formula; symmetry; method; result; measured
LaRuAsN; P4/nmm; r2SCAN; "per-atom electron population of the occupied As(4s) states 1.3; DOS-weighted average of E − E_F over occupied As 4s states -12.09 eV; per-atom electron population of the occupied As(4p) states 2.9; DOS-weighted average of E − E_F over occupied As 4p states -5.14 eV; per-atom electron population of the occupied N(2p) states 4.0; DOS-weighted average of E − E_F over occupied N 2p states -3.71 eV"; -
BaSrSn2Se4; P2/m; HSE06; "computed lowest direct bandgap 1.55 eV; computed energy gap including spin-orbit interaction 1.50 eV; computed direct band gap with SOC 1.50 eV"; -
La4Ru2Pd; Fdd2; r2SCAN; "Fermi-level DOS projected onto La 5d orbitals (per eV per La atom) 0.58; Fermi-level DOS projected onto La 4f orbitals (per eV per La atom) 0.052; Fermi-level DOS projected onto Ru 4d orbitals (per eV per Ru atom) 0.36; Fermi-level DOS projected onto Pd 4d orbitals (per eV per Pd atom) 0.064"; -
Mg2InBi; P21/m; r2SCAN+rVV10; "Fermi-level DOS projected onto In 5s orbitals (per eV per In atom) 0.090; Fermi-level DOS projected onto In 5p orbitals (per eV per In atom) 0.35; Fermi-level DOS projected onto Bi 6s orbitals (per eV per Bi atom) 0.026; Fermi-level DOS projected onto Bi 6p orbitals (per eV per Bi atom) 0.34"; -
NaCeO(AsO4); C2/c; r2SCAN; "EFG V_zz (Na) -1.48 ×10²¹ V/m²; η of the EFG at Na 0.75; magnitude of the Na quadrupole coupling constant 3.71 MHz; maximum sodium nuclear quadrupole resonance (NQR) frequency 2.02 MHz; EFG V_zz (Ce) -15.4 ×10²¹ V/m²; η of the EFG at Ce 0.14"; -
Ca7Si3N2; P2/m; r2SCAN; "unscreened intraband plasma energy 2.07 eV; lowest principal unscreened plasma frequency 0.74 eV; position of the lowest plasmon resonance 7.71 eV; solar absorptance at zero transmittance 67 %; visible light transmittance of a 10 nm film 44 %; energy width ΔE of the hyperbolic window 0.24 eV"; -
Dy5Ga3; I4/mcm; r2SCAN; volume per atom 25.4 Å^3/atom; volume = 25.39 Å³/atom (diffraction)
Sc3TeS; P2_1/m; r2SCAN; bulk modulus 78 GPa; -
Bi3Mg2Sb3O14; R-3m; r2SCAN; "magnitude of the Sb quadrupole coupling constant 196 MHz; maximum antimony nuclear quadrupole resonance (NQR) frequency 58.3 MHz"; -
ZrVO4; P21/c; r2SCAN+U; "single-crystal elastic constant C11 336 GPa; single-crystal elastic constant C12 189 GPa; single-crystal elastic constant C13 140 GPa; single-crystal elastic constant C22 311 GPa; single-crystal elastic constant C23 182 GPa; single-crystal elastic constant C33 370 GPa"; -
BaAgP; Cmcm; r2SCAN+rVV10 shifted to the HSE06 gap; "long-wavelength refractive index 3.29; optical permittivity ε_opt 10.9; index of refraction at 589 nm 3.70; long-wavelength refractive-index anisotropy 0.381; birefringence at 589 nm 0.402; photon energy at which the direct absorption coefficient reaches 1 μm⁻¹ 0.67 eV"; -
Co2MnPaO6; P1; r2SCAN+U; "distance between the nearest manganese and oxygen atoms 1.93 Å; distance between the nearest cobalt and oxygen atoms 1.98 Å; distance between the nearest protactinium and oxygen atoms 2.11 Å"; -
Ta3MoFe2; P4/mmm; r2SCAN; "shear modulus of elasticity 77.1 GPa; tensile modulus 207 GPa; negative ratio of transverse to axial strain 0.34; density 13.7 g cm⁻³; bulk modulus B 219 GPa; Ranganathan–Ostoja-Starzewski anisotropy index 0.55"; -
LuFePoO6; P-31c; r2SCAN+U; average iron spin moment with its induced spin polarisation included 5 Bohr magnetons; -
Nb4Ir5In; P4/mmm; r2SCAN; D(E_F) 0.70 per eV per atom; -
Na5AgF6; C2/m; r2SCAN; ΔH_f -2.64 eV per atom; -